Calculated properties

Crystal & Space group & Method & Remark & V/N [Å³ per atom] & lab value \\
\hline
CdCl2-type CoCl2 & R-3m & revTPSS & it relaxed far from the starting structure & 26 & volume = 21.09 Å³/atom (diffraction) \\
scheelite-type europium(II) tungstate & - & PBE & - & 15 & - \\
InSb2S4Cl & C2/m & LAK & - & 26 & volume = 24.32 Å³/atom (293 K, diffraction) \\
face-centered cubic metallic lead & - & revTPSS & - & 30 & volume = 30.33 Å³/atom (diffraction) \\
caesium silver bismuth chloride double perovskite & - & revTPSS & - & 32 & volume = 31.43 Å³/atom (293 K, diffraction) \\
KV2O4(IO3)3 & Ima2 & SCAN & - & 15 & volume = 15.30 Å³/atom (293 K, diffraction) \\
cubic barium yttrium tantalate & - & PBEsol & - & 15 & - \\
NaSi$_{3}$BO$_{8}$ & P-1, triclinic & r2SCAN & - & 11 & volume = 11.33 Å³/atom (diffraction) \\